Simulation summary

Crystal & Space group & Case & Functional & Remark & Result & observed \\
\hline
O9 S2 U1 & P-1, triclinic & - & N12 & - & theoretical largest gap near E$_F$ 2.200 eV; theoretical ε(lowest unoccupied) − ε(highest occupied) 2.200 eV & - \\
calcium scandium oxide (CaSc$_2$O$_4$) & Cmcm, no. 63 & In at the Ca position, 1 of 6 replaced & HSE06 & - & theoretical largest gap near E$_F$ 4.290 eV; theoretical ε(lowest unoccupied) − ε(highest occupied) 0.000 eV & - \\
cubic Hf3N4 & I-43d & neutral N interstitial, 28-atom cell & optB88-vdW & - & theoretical largest gap near E$_F$ 0.967 eV; theoretical ε(lowest unoccupied) − ε(highest occupied) 0.000 eV & undoped Hf3N4 (cubic Th3P4 type, I-43d): band gap = 1.8 eV (nearly direct; spectroscopy combined with theory, soft X-ray spectroscopy) \\
ScAl$_2$CNO & R$\bar{3}$m, no. 166 & As at the O position, 1 of 8 replaced & r2SCAN & - & theoretical largest gap near E$_F$ 0.543 eV; theoretical ε(lowest unoccupied) − ε(highest occupied) 0.000 eV & - \\
Sc$_4$C$_3$ & I$\bar{4}$3d, no. 220 & Te at the Sc position, 1 of 16 replaced & HSE06 & - & theoretical largest gap near E$_F$ 1.143 eV; theoretical ε(lowest unoccupied) − ε(highest occupied) 0.000 eV & - \\
Ge2Bi2Te5 & R3m & Zn substituting for Bi (site 2 of 2), 1 in 8 & r2SCAN+rVV10 & - & theoretical largest gap near E$_F$ 0.547 eV; theoretical ε(lowest unoccupied) − ε(highest occupied) 0.000 eV & - \\
Zn$_8$S$_3$Se$_4$Te & P3m1, no. 156 & Ga at the Zn position (site 2 of 8), 1 of 24 replaced & r2SCAN+D3(BJ)-ATM & - & theoretical largest gap near E$_F$ 0.528 eV; theoretical ε(lowest unoccupied) − ε(highest occupied) 0.000 eV & - \\
B4PAs2Sb & Cm & - & PBEsol+D3(BJ) & - & theoretical largest gap near E$_F$ 0.697 eV; theoretical ε(lowest unoccupied) − ε(highest occupied) 0.697 eV & - \\
cubic potassium metatantalate & - & Y at the Ta position, 1 of 7 replaced & HSE06 & - & theoretical largest gap near E$_F$ 3.627 eV; theoretical ε(lowest unoccupied) − ε(highest occupied) 0.000 eV; cell spin magnetic moment 1.998 Bohr magnetons; max. atomic spin moment m$_s$ 0.122 Bohr magnetons & KTaO3 (Pm-3m): band gap = 3.5 eV (n-type) \\
α2-trititanium aluminide & - & Pb at the Ti position, 1 of 18 replaced & r2SCAN0 & doubtful & theoretical largest gap near E$_F$ 0.745 eV; theoretical ε(lowest unoccupied) − ε(highest occupied) 0.745 eV & undoped Ti3Al (P63/mmc): band gap = 0 eV (metallic, no gap) \\
BaHfAs$_2$O$_8$ & P$\bar{3}$, no. 147 & Bi at the As position, dopant: Bi, 25% & vdW-DF2 & - & theoretical largest gap near E$_F$ 2.143 eV; theoretical ε(lowest unoccupied) − ε(highest occupied) 2.143 eV & - \\
SnPtO$_4$ & - & neutral vacant O site (next to 1 Pt and 2 Sn) in a sheet, calculated in a cell of 36 atoms & HSEsol & - & theoretical largest gap near E$_F$ 2.871 eV; theoretical ε(lowest unoccupied) − ε(highest occupied) 2.871 eV & - \\
cadmium gallium oxide (CdGa$_2$O$_4$) & P$\bar{4}$2m, no. 111 & Ge at the Ga position, 1 of 8 replaced & HSE06 & - & theoretical largest gap near E$_F$ 2.829 eV; theoretical ε(lowest unoccupied) − ε(highest occupied) 0.000 eV & undoped CdGa2O4 (Fd-3m): band gap = 3.5 eV (powder, diffuse reflectance) \\
YSc$_7$N$_8$ & Fm$\bar{3}$m, no. 225 & - & HISS & - & theoretical largest gap near E$_F$ 1.451 eV; theoretical ε(lowest unoccupied) − ε(highest occupied) 1.451 eV & - \\
K$_2$NaAg$_3$C$_6$N$_6$ & P$\bar{3}$1m, no. 162 & Si at the C position, 1 of 12 replaced & HSE06 & - & theoretical largest gap near E$_F$ 3.346 eV; theoretical ε(lowest unoccupied) − ε(highest occupied) 3.346 eV & - \\
scheelite-type SrMoO4 & I41/a & - & DD-r2SCANH & - & theoretical largest gap near E$_F$ 6.441 eV; theoretical ε(lowest unoccupied) − ε(highest occupied) 6.441 eV & - \\
K2ZnBr4 & P21/m & - & HSE06 & - & theoretical largest gap near E$_F$ 4.939 eV; theoretical ε(lowest unoccupied) − ε(highest occupied) 4.939 eV & - \\
LiLuSTe & P3m1, no. 156 & - & HSE06 & - & theoretical largest gap near E$_F$ 2.490 eV; theoretical ε(lowest unoccupied) − ε(highest occupied) 2.490 eV & - \\
Mg$_2$Hg$_3$Zn$_2$Te$_7$ & P1, no. 1 & In at the Zn position (site 1 of 2), 1 of 4 replaced & r2SCAN & - & theoretical largest gap near E$_F$ 0.686 eV; theoretical ε(lowest unoccupied) − ε(highest occupied) 0.000 eV & - \\
chalcopyrite magnesium silicon diphosphide & - & Rh at the Si position, 1 of 10 replaced & GAM & doubtful & theoretical largest gap near E$_F$ 0.663 eV & undoped MgSiP2 (chalcopyrite, I-42d): band gap = 2.34 eV (UV-vis-NIR transmittance) \\
ordered Mg$_2$Si$_{0.25}$Ge$_{0.75}$ & Pm$\bar{3}$m, no. 221 & P at the Ge position, 1 of 6 replaced & LAK & - & theoretical largest gap near E$_F$ 0.525 eV; theoretical ε(lowest unoccupied) − ε(highest occupied) 0.000 eV & - \\
CaNiO$_3$ & R$\bar{3}$c, no. 167 & - & HSE06 & - & theoretical largest gap near E$_F$ 0.407 eV; theoretical ε(lowest unoccupied) − ε(highest occupied) 0.407 eV & - \\
stannic sulfide (SnS$_2$) & Fd$\bar{3}$m, no. 227 & Te at the S position, 1 of 32 replaced & LDA & - & theoretical largest gap near E$_F$ 0.628 eV; theoretical ε(lowest unoccupied) − ε(highest occupied) 0.628 eV & undoped SnS2 (P-3m1): band gap = 2.28 eV (single crystal, XPS and inverse photoemission) \\
Ag2TeS & P1 & - & HSE06 & - & theoretical largest gap near E$_F$ 1.054 eV; theoretical ε(lowest unoccupied) − ε(highest occupied) 1.054 eV & - \\
kesterite Cu2ZnGeS4 & I-4 & - & r2SCAN-L & - & theoretical largest gap near E$_F$ 0.843 eV; theoretical ε(lowest unoccupied) − ε(highest occupied) 0.843 eV & band gap = 2.25 eV (single crystal, spectroscopic ellipsometry at room temperature) \\
hexagonal lanthanum sesquioxide & - & - & DD-RSH-CAM & - & theoretical largest gap near E$_F$ 6.239 eV; theoretical ε(lowest unoccupied) − ε(highest occupied) 6.239 eV & band gap = 6.0 eV (approximate) \\
Ga$_8$P$_2$As$_5$Sb & Pm, no. 6 & Al at the Ga position (site 5 of 8), 1 of 16 replaced & HSE06 & - & theoretical largest gap near E$_F$ 0.876 eV; theoretical ε(lowest unoccupied) − ε(highest occupied) 0.876 eV & - \\
Mg$_2$CdZnSe$_4$ & P3m1, no. 156 & - & PBEsol & - & theoretical largest gap near E$_F$ 1.206 eV; theoretical ε(lowest unoccupied) − ε(highest occupied) 1.206 eV & - \\
Nb$_2$Mo$_3$S$_7$Se$_3$ & - & neutral vacant S site (site 6 of 7) in a sheet, calculated in a cell of 30 atoms & HSE06 & - & theoretical largest gap near E$_F$ 0.790 eV; theoretical ε(lowest unoccupied) − ε(highest occupied) 0.193 eV & - \\
ordered W$_{0.5}$Mo$_{0.5}$Se$_2$ & R3m, no. 160 & As at the Se position (site 4 of 4), 1 of 16 replaced & r2SCAN+rVV10 & - & theoretical largest gap near E$_F$ 0.821 eV; theoretical ε(lowest unoccupied) − ε(highest occupied) 0.000 eV & W0.5Mo0.5Se2 (monolayer, P63/mmc): optical gap = 1.57 eV (monolayer, 300 K, photoluminescence) \\
ScInW$_2$O$_8$ & P$\bar{3}$m1, no. 164 & Mo at the W position, dopant: Mo, 16.7% & SOGGA & - & theoretical largest gap near E$_F$ 3.612 eV; theoretical ε(lowest unoccupied) − ε(highest occupied) 3.612 eV & - \\
ordered In$_{0.875}$Ga$_{0.125}$As & I$\bar{4}$m2, no. 119 & Sn at the In position (site 3 of 3), 1 of 14 replaced & HSE06 & - & theoretical largest gap near E$_F$ 0.247 eV; theoretical ε(lowest unoccupied) − ε(highest occupied) 0.000 eV & - \\